Computed values

At the r²SCAN+D3(BJ) level, Mo4SSe7 (Pm) shows a volume of 20 Å³/atom.
At the PBEsol level, LaCeO<sub>3</sub> (#156) shows a volume of 15 Å³/atom.
According to MACE-MPA-0 (machine-learned potential), cubic perovskite SrNbO3 (Pm-3m) (-2.25% biaxial strain in the (001) plane) has a volume of 13 Å³/atom. Measurements on unstrained SrNbO3 (Pnma) find a volume of 13.07 Å³/atom (diffraction).
According to PBE+D3(BJ), demicheleite-(I) (bismuth sulfoiodide) has a volume of 30 Å³/atom. As measured, it has a volume of 29.62 Å³/atom (diffraction).
According to PET-MAD-S 1.6 (machine-learned potential), ordered Si<sub>3.5</sub>Ge<sub>1.5</sub>C<sub>2</sub> (#160) has a volume of 14 Å³/atom.
According to PBE, TiNbGa2 (Pmmm) has a volume of 16 Å³/atom.
According to PBEsol, CuPt-ordered GaAlAs2 (R3m) (at 3 GPa) has a volume of 22 Å³/atom.
At the PBEsol level, CdHgS2 (P3m1) (P3m1 order with 50% unlike pairs) shows a volume of 25 Å³/atom.
At the MACE-MPA-0 (machine-learned potential) level, ordered SrZr<sub>0.5</sub>Ti<sub>0.5</sub>O<sub>3</sub> (#127) shows a volume of 13 Å³/atom.
According to rev-vdW-DF2, ordered PbSe<sub>0.5</sub>Te<sub>0.5</sub> (#12) has a volume of 31 Å³/atom.
According to PET-MAD-S 1.6 (machine-learned potential), TaAs (I41md) has a volume of 17 Å³/atom.
According to PBE, cobalt (#217) has a volume of 11 Å³/atom. As measured, Co (Fm-3m) has a volume of 11.13 Å³/atom (291 K, diffraction).
According to SevenNet-0 (machine-learned potential), titanium (#229) has a volume of 17 Å³/atom. Experimentally, it has a volume of 17.68 Å³/atom (298 K, diffraction).
At the SevenNet-0 (machine-learned potential) level, ZnF2 (Fm-3m) shows a volume of 11 Å³/atom. In the lab, ZnF2 (P42/mnm) shows a volume of 11.56 Å³/atom (diffraction).
According to PET-OMAD-S (machine-learned potential), HfSiC<sub>2</sub> (#186) (biaxially strained by -2.25% in the (0001) plane) has a volume of 13 Å³/atom.
According to LDA, NbS2 (P-3m1) has a volume of 18 Å³/atom.
At the r2SCAN level, HfSiO4 (P2) shows a volume of 15 Å³/atom. As measured, HfSiO4 (I41/amd) has a volume of 10.73 Å³/atom (diffraction).
According to GFN1-xTB (tight binding), Al<sub>3</sub>P<sub>2</sub>As (#156) (biaxially strained by +1.5% in the (10-10) plane) has a volume of 22 Å³/atom.
According to PBEsol, Rb<sub>2</sub>Se<sub>3</sub> (#36) has a volume of 32 Å³/atom. As measured, it has a volume of 34.02 Å³/atom (diffraction).
At the PBEsol level, AuMg<sub>3</sub> (#187) shows a volume of 20 Å³/atom. When AuMg3 (P-3c1) is measured, the volume is 19.73 Å³/atom (diffraction).
At the PET-MAD-S 1.6 (machine-learned potential) level, SnGe (I-4m2) (+1% uniaxial strain along [110]) shows a volume of 23 Å³/atom.
At the PET-OMAD-S (machine-learned potential) level, Si4C (C2/m) (at 3 GPa) shows a volume of 16 Å³/atom.
At the PBE level, ordered Zr<sub>0.6</sub>Ti<sub>0.4</sub>O<sub>2</sub> (#139) shows a volume of 11 Å³/atom.
At the PET-OMat-S+D3(BJ) (machine-learned potential) level, ordered HfS<sub>0.4</sub>Se<sub>1.6</sub> (#164) (biaxially strained by +1.5% in the (0001) plane) shows a volume of 24 Å³/atom.